First-principles data

baddeleyite-type titanium dioxide was studied in PBEsol, where its volume per atom equals 9.6 A^3/atom. Experimentally, it has a volume of 8.68 Å³/atom (diffraction).
Within evGW0@r2SCAN, CdHg$_2$Zn$_3$Se$_6$ (space group No. 25) is found to have a calculated electronic band gap of 1.10 eV.
PdNi$_3$B$_2$ (space group No. 42) was studied in PBEsol, where its formation energy from the elements equals -0.24 eV per atom.
Within PET-MAD-S 1.6 (machine-learned potential), C$_{13}$H$_{11}$Br$_2$N$_2$Sb (space group No. 8) ((001) in-plane biaxial strain of -1%) is found to have a volume per atom of 13.1 A^3/atom. Experiment gives unstrained C13H11Br2N2Sb (Cm) a volume of 12.23 Å³/atom (120 K, diffraction).
NpPd2Si2 (space group I4/mmm) (+1.2% biaxial strain in the (110) plane) was studied in PBEsol (remark: not the ground state), where its strain along the (110) plane normal equals -1.610 %.
Within rev-vdW-DF2, brucite-type H$_2$FeO$_2$ is found to have an elastic constant C$_{44}$ of 30.70 GPa, a maximum atom-resolved spin moment of 3.602 μB and a ν$_{VRH}$ of 0.272. Measurements on H2FeO2 (P-3m1) find an ordered moment of 3.5 μB (for Fe, 10 K, neutron powder diffraction).
Ba$_4$O$_3$ (space group No. 166) (under 2 GPa pressure) was studied in PBEsol, where its density of states N(E) averaged over approximately E$_F$ ± 0.2 eV equals 0.356 states/eV per atom.
Within r2SCAN, In3Al2P3Sb2 (space group Imm2) is found to have a volume per atom of 26.9 A^3/atom.
Within HSE06, ZnAl$_2$Se$_2$S$_2$ (space group No. 81) is found to have a conduction-band effective mass of 0.26 m_e.
Within LDA, Sr2PbSb2 (space group Cmc21) is found to have a calculated minimum direct energy gap of 0.563 eV.
chromium gallium carbide MAX phase (space group No. 194) was studied in HSE06, where its formation energy from the elements equals 0.37 eV per atom.
Mo$_2$WGa$_3$O$_{12}$ (space group No. 12) was studied in PBEsol, where its density of states N(E) averaged over approximately E$_F$ ± 0.4 eV equals 0.164 states/eV per atom.
Within r2SCAN, MnNi$_5$ (space group No. 65) (remark: doubtful: it includes the strain energy of another functional's geometry) is found to have a formation energy from the elements of -0.13 eV per atom.
Within r2SCAN, LiLa$_2$FeO$_6$ (space group No. 148) (under uniaxial strain of -1.5% in the [0001] direction) (remark: not the ground state) is found to have a total magnetic moment per atom of 0.30 Bohr magnetons per atom.
Within optB86b-vdW, zinc-blende InP (space group F-43m) (+6.75% shear strain between [001] and [110]) (remark: doubtful: the gap is so narrow that the bands may be inverted) is found to have a conduction-band effective mass of 0.04 m_e. Experiment gives unstrained InP (F-43m) an electron mass of 0.077 m_e (at Γ).
Within r2SCAN, Ir6NiRu (space group Cmmm) (+1.2% biaxial strain in the (001) plane) is found to have a volume per atom of 14.0 A^3/atom.